DFT results

hexagonal GaTe
functional: HSE06+D3(BJ)
computed width of the largest electronic gap close to EF: 0.914 eV
computed energy gap between occupied and unoccupied states: 0.914 eV
measured: GaTe (P63/mmc): smallest direct gap = 1.45 eV (film, optical transmission)

Li2HfCl6 (R-3), sheet, 2 layers
functional: HISS
computed energy gap: 6.41 eV

Al8CuPt2Rh (P422), Pd-on-Pt substitution (next to 8 Al and 2 Cu), 1 of 4 replaced
functional: r2SCAN
density of states N(E) averaged over approximately EF ± 0.4 eV: 0.390 states/eV per atom

Nb5Ge (Cmmm)
functional: PET-OMat-S (machine-learned potential)
average volume per atom: 17.8 Å³/atom